When BaCrO4 (Pnma) is measured, the volume is 15.38 Å³/atom (diffraction). r2SCAN gives BaCrO4 [I41/amd] a volume of 17.8 Å3/atom.
r2SCAN gives MgTi2Mo [P4/mmm] a volume of 17.7 Å3/atom.
Experiment gives VIr (P4/mmm) a volume of 13.79 Å³/atom (diffraction). PET-OMAD-S (machine-learned potential) gives L10 VIr [P4/mmm] a volume of 13.4 Å3/atom.
PBEsol gives TaW3Mo [Fmm2] a volume of 15.9 Å3/atom.
r2SCAN predicts that Sr3Ga2P4 [C2/c] has a volume of 25.0 Å3/atom.
r2SCAN gives NaLuSe2 [R-3m] a volume of 24.5 Å3/atom.
MACE-MPA-0+D3(BJ) (machine-learned potential) gives WMoSSe3 [Pmc21] a volume of 20.0 Å3/atom.
In experiments on Al4CO4 (Cmc21), the volume is 12.46 Å³/atom (diffraction). HSE06 gives Al4CO4 [Cmc21] a volume of 12.4 Å3/atom.
HSE06 gives Hf3Co6B3SiGe2 [Fmm2] a volume of 11.8 Å3/atom.
r2SCAN gives NbGeAs [P4/nmm] a volume of 17.0 Å3/atom.
WC gives Hf4TiW [Amm2] a volume of 19.7 Å3/atom.
r2SCAN predicts that Y3MnAl3Si2 [P-62m] (remark: not the ground state; doubtful) has a volume of 19.3 Å3/atom.
PBEsol predicts that HfNiGe2 [Pmn21] has a volume of 15.6 Å3/atom.
SG4 gives Cs2MgFeH6 [P-3m1] a volume of 16.0 Å3/atom.
Experiment gives W (Im-3m) a volume of 15.85 Å³/atom (diffraction). PET-MAD-S 1.6 (machine-learned potential) gives bcc W a volume of 15.9 Å3/atom.
r2SCAN predicts that WPt3 [Pmmn] has a volume of 15.2 Å3/atom.
PET-MAD-S 1.6 (machine-learned potential) gives SrAuGa2Sn [Imm2] a volume of 23.1 Å3/atom.
PET-OMAD-S+D3(BJ) (machine-learned potential) predicts that BaSrMgH6 [P3m1] has a volume of 12.1 Å3/atom.
MACE-MPA-0 (machine-learned potential) predicts that TiTa2NbMo4 [R-3m] has a volume of 16.8 Å3/atom.
optPBE-vdW predicts that HfTa2Te6 [C2/m] has a volume of 29.4 Å3/atom.
Experimentally, V3Si (Pm-3n) has a volume of 13.24 Å³/atom (diffraction). MS1 gives A15 V3Si [Pm-3n] a volume of 12.9 Å3/atom.
PBEsol predicts that RbK3Te2Br8I4 [Pm] has a volume of 36.5 Å3/atom.
In experiments on TiSe2 (P-3m1), the volume is 21.60 Å³/atom (diffraction). HSE06 predicts that TiSe2 [Pca21] has a volume of 20.1 Å3/atom.
r2SCAN gives Ca2MgIn3Zn8 [P-4m2] a volume of 19.9 Å3/atom.
r2SCAN gives TaW2Mo8 [C2/m] a volume of 15.9 Å3/atom.
r2SCAN predicts that NiAg2Cu2Al5 [Cm] has a volume of 14.9 Å3/atom.
Stillinger-Weber (force field) predicts that Cd8Te3Se4S [P3m1] has a volume of 29.5 Å3/atom.
PBEsol predicts that spinel ZnGa2O4 has a volume of 10.4 Å3/atom.
r2SCAN gives ScAuIn [P-62m] a volume of 20.4 Å3/atom.
r2SCAN predicts that CsK2Sb [Fm-3m] has a volume of 40.4 Å3/atom.
PBEsol predicts that PbCdOCl2 [P21/c] has a volume of 22.3 Å3/atom.
PBEsol predicts that LaNiSb [P63/mmc] has a volume of 22.9 Å3/atom.